crystal, symmetry, system, functional, remark, result, measured
(100) orthorhombic perovskite CdSnO₃ surface, -, 8.4 Å film, DFT-LDA, -, calculated band gap 0.8 eV, bulk CdSnO3 (Pnma): band gap = 3.0 eV (powder)
B4PAs2Sb, R3m, "(11-20) surface, 8.5 Å film", PET-MAD-S 1.6 (machine-learned potential), -, surface energy 1.4 J/m^2, -
Ga₄Al₃As₆Sb, Cm, "neutral antisite arsenic on the aluminum sublattice (As_Al) (site 1 of 3), 56-atom cell", r2SCAN meta-GGA, -, M_tot per cell 0.063 μ_B; largest on-site spin moment 0.009 μ_B, -
(100) La₃Si₂C₂ surface, I4/mmm, 9.5 Å film, HSE06 hybrid DFT, doubtful: it includes the strain energy of another functional's geometry, surface energy 1.2 J/m^2, -
SnGeSSe, Pm, "neutral Sn vacancy (site 3 of 4), 32-atom cell, from the pure elements", rev-vdW-DF2, doubtful, formation energy E_f 2.0 eV, -
Ga3Al2N2As3, Cm, "Be substituting for Al (next to 2 N), 1 in 8", GAM, doubtful: it includes the strain energy of another functional's geometry, substitution energy 0.8 eV, -
Co₅IrPd₆, Cm, close pair, BEEF-vdW, -, DOS within ~0.4 eV of EF 1.146 states/eV per atom; spin polarisation in the vicinity of the Fermi level -52.95 %; largest on-site spin moment 1.986 μ_B, -
MgBi₄O₈, P1̄, "fluorine at the oxygen position (F_O) (next to 3 Bi), 1 in 16", DSH, doubtful, calculated largest Eg near the Fermi energy 1.404 eV, -
KGeF₃, P2₁/m, -, HSE06 hybrid DFT, -, calculated band gap 5.2 eV, -
Sr₂LaFe₃O₉, P3̄m1, "ruthenium at the iron position (Ru_Fe) (site 1 of 2), 1 in 9", DFT (PBEsol), -, DOS within ~0.4 eV of EF 0.351 states/eV per atom; spin polarisation in the vicinity of the Fermi level -36.97 %; M_tot per cell 28.46 μ_B; largest on-site spin moment 2.674 μ_B, -
KCrO₂, C2/m, -, r2SCAN meta-GGA, -, calculated largest Eg near the Fermi energy 2.680 eV; calculated gap between the highest occupied and lowest unoccupied levels 2.680 eV, -
MgPt₄NiPd₃, Fmm2, -, MACE-MPA-0 (machine-learned potential), -, atomic volume 15 Å³/atom, -
TiO, P6̄2m, "palladium at the titanium position (Pd_Ti) (6-fold site), 1 in 18", DFT (PBEsol), -, substitution energy 5.5 eV, -
zircon-type YVO₄, -, "platinum at the yttrium position (Pt_Y), 1 in 6", HSE06 hybrid DFT, -, calculated largest Eg near the Fermi energy 2.154 eV; calculated gap between the highest occupied and lowest unoccupied levels 2.154 eV; M_tot per cell 1 μ_B; largest on-site spin moment 0.514 μ_B, undoped YVO4 (I41/amd): band gap = 3.7 eV (host lattice of activated phosphor)
(101̄0) Sc₃CoAl₃Sn₂ surface, P6̄2m, 18.0 Å film, r2SCAN meta-GGA, -, surface energy 1.1 J/m^2, -
RaAg₂SiS₄, I222, -, HSE06 hybrid DFT, -, median photon energy of the optical transitions 6.935 eV, -
Ca2InGaN2, P4mm, "neutral Ga vacancy, 24-atom cell", MVS, -, DOS within ~0.4 eV of EF 0.294 states/eV per atom, -
Al₄CO₄, Cmc2₁, "sulfur at the oxygen position (S_O) (site 2 of 3), 3.12% S", r2SCAN meta-GGA, doubtful: the cell isn't fully relaxed, calculated largest Eg near the Fermi energy 3.265 eV; calculated gap between the highest occupied and lowest unoccupied levels 3.265 eV, -
NiAlS₂, I4̄2d, -, LAK, doubtful: it includes the strain energy of another functional's geometry, formation energy from the elements -0.9 eV atom⁻¹, -
β-Sr2SiO4, P21/c, "K substituting for Sr (8-fold site), 1 in 8", r2SCAN meta-GGA, -, substitution energy 5.1 eV, -
FeNi4Al, C2/m, "(100) surface, 7.6 Å film", DFT-LDA, -, electron work function 4.6 eV, -
MgRh₂Ga₄, P4₂/mnm, "neutral antisite magnesium on the rhodium sublattice (Mg_Rh), 28-atom cell, from the pure elements", PET-OMat-S (machine-learned potential), -, formation energy E_f 1.9 eV, -
ScZrRuCo, P4mm, -, MACE-MPA-0 (machine-learned potential), -, atomic volume 17 Å³/atom, -
(010) Ca₂Pd₂Ga surface, C2/c, 8.5 Å film, HSE06 hybrid DFT, -, DOS within ~0.2 eV of EF 0.398 states/eV per atom, -
Mn₄CuAl₅, P4/mmm, -, DFT (PBEsol), -, transverse wave speed cT in a polycrystalline solid 3.898 km/s; θD from elastic constants 552.3 K, -
SnZnS₂, Cm, -, rVV10, doubtful: it relaxed to a cell whose proportions differ from the given one's by over 8%, calculated band gap 1.1 eV, -
BaAl2Ge2, I4/mmm, -, DFT (PBEsol), -, atomic volume 23 Å³/atom, volume = 23.56 Å³/atom (diffraction)
(112̄0) Co₄ZnGa₃ surface, R3̄m, 4.0 Å film, HISS, -, calculated band gap 0.0 eV, -
Heusler NbCo2Al, Fm-3m, "neutral Al-on-Nb antisite, 32-atom cell", DFT (PBEsol), -, DOS within ~0.4 eV of EF 0.531 states/eV per atom; spin polarisation in the vicinity of the Fermi level 24.82 %; M_tot per cell 13.93 μ_B; largest on-site spin moment 0.979 μ_B, -
CdZn₅O₆, P31m, -, r2SCAN meta-GGA, -, calculated largest Eg near the Fermi energy 0.889 eV; calculated gap between the highest occupied and lowest unoccupied levels 0.889 eV, -
ZrSe2, P63mc, "sheet, 3 layers", HSE06+D3, -, mean distance to the closest neighbouring atom 2.684 Å; height difference Δz between the highest and lowest atoms 15.99 Å; avg. interlayer spacing 6.428 Å, -
Pt₂SeS, P4/mmm, -, LAK, -, atomic volume 18 Å³/atom, -